CoSi2(100) surface (Fm-3m, No. 225), outer planes as cut: Si2/Co/Si2/Co at depths of 0.0/1.3/2.7/4.0 Å by r2SCAN+rVV10//rev-vdW-DF2 (remark: not checked against measurements) → vacuum work function 4.86 eV; vs experiment: CoSi2 (Fm-3m): work function = 4.77 eV (photoemission in ultrahigh vacuum)
monoclinic ZrO2 (P21/c), Re on Zr's site, net spin 0 μB at charge -3 and 1 μB at charge -4, in a metastable form at charge -3 by hybrid DFT (HSE06) (remark: one charge is never the lowest (negative U); a lower electronic state was found; such barriers missed their lab check, and real ones can be far lower) → classical activation energy for electron capture at charge -3, from the CC diagram 0.01 eV, non-radiative electron-capture barrier by Marcus theory, starting from charge state -3 0.01 eV